Calculated properties

According to SevenNet-l3i5 (machine-learned potential), Ca2 Ge1 Mg1 N1 (No. 123) has a compression modulus of 68 GPa.

According to DFT-PBEsol, Sc3 Se2 Te2 (No. 12) has a compression modulus of 56 GPa.

According to DFT-HSE06, N4 Na2 Ti1 W1 (No. 82) has a compression modulus of 74 GPa.

According to Stillinger-Weber (force field), Cd7 S1 Te6 (No. 119) has a compression modulus of 45 GPa.

At the PET-OMat-S (machine-learned potential) level, As6 Bi1 Cs3 Se12 (No. 147) shows a compression modulus of 9 GPa.

At the PET-OMat-S (machine-learned potential) level, O6 Sb2 Sn1 (No. 15) shows a compression modulus of 91 GPa.

At the PET-MAD-S 1.6 (machine-learned potential) level, Au1 Ga5 Ru4 (No. 123) shows a compression modulus of 167 GPa.

According to PET-OMat-S (machine-learned potential), ZrCrW (P-4m2) has a compression modulus of 180 GPa.

At the SevenNet-0 (machine-learned potential) level, ScIn3AlN5 (R3m) shows a compression modulus of 130 GPa.

At the PET-MAD-S 1.6+D3(BJ) (machine-learned potential) level, hexachlorobenzene (C₆Cl₆) shows a compression modulus of 11 GPa. Measurements on it find a bulk modulus of 8.4 GPa (experimental value quoted from Vaidya and Kennedy 1971).

According to WC, Ba3 O1 Sc1 (No. 221) has a compression modulus of 35 GPa.

According to EAM (force field), Ag6 Cu1 (No. 12) has a compression modulus of 110 GPa.

According to DFT-PBEsol, ZnMoO3 (R3c) has a compression modulus of 208 GPa.

According to SOGGA, wurtzite mercury selenide (No. 186) has a compression modulus of 53 GPa. In the lab, HgSe (F-43m) shows a bulk modulus of 50 GPa.

At the DFT-r2SCAN level, Zr3C (P6322) shows a compression modulus of 128 GPa.

At the DFT-PBEsol level, Mo1 V11 (No. 71) shows a compression modulus of 204 GPa.

According to PET-MAD-S 1.6 (machine-learned potential), Ag2 Ba1 Pb1 Zn1 (No. 44) has a compression modulus of 44 GPa.

At the PET-OMat-S (machine-learned potential) level, Ni4 Pd5 (No. 12) shows a compression modulus of 174 GPa.

At the DFT-PBEsol level, P2 Si1 Zr6 (No. 189) shows a compression modulus of 145 GPa.

At the DFT-PBEsol level, Ag2 Hg1 Se2 Sn1 Te2 (No. 5) shows a compression modulus of 46 GPa.

At the DFT-r2SCAN level, beta-Al2TiO5 (Cmcm) shows a compression modulus of 203 GPa.

At the PET-OMat-S (machine-learned potential) level, Hf1 Ru3 Ti1 (No. 99) shows a compression modulus of 179 GPa.

At the SevenNet-0 (machine-learned potential) level, Pr2CuN3 (Immm) shows a compression modulus of 150 GPa.

According to SevenNet-l3i5 (machine-learned potential), Sc4FeSeS2 (P2/m) has a compression modulus of 79 GPa.

According to MACE-MPA-0 (machine-learned potential), Cs1 La1 O2 (No. 166) has a compression modulus of 59 GPa.

At the PET-OMAD-S+D3(BJ) (machine-learned potential) level, In3GaAl3N7 (R3m) shows a compression modulus of 167 GPa.

At the SevenNet-l3i5 (machine-learned potential) level, Co1 Fe3 Ni4 (No. 123) shows a compression modulus of 211 GPa.

According to MACE-MPA-0 (machine-learned potential), Co1 Cr1 Ga1 Ru1 (No. 216) has a compression modulus of 181 GPa.

According to DFT-r2SCAN, Al1 Ga2 P1 Sb2 (No. 44) has a compression modulus of 64 GPa.

At the SevenNet-0 (machine-learned potential) level, MnFeCo2Ni4 (Pmm2) shows a compression modulus of 164 GPa.

According to SevenNet-l3i5 (machine-learned potential), B1 Co6 Pb1 Sn1 (No. 129) has a compression modulus of 148 GPa.

According to MACE-MPA-0 (machine-learned potential), Co1 Mo1 Ti4 (No. 65) has a compression modulus of 139 GPa.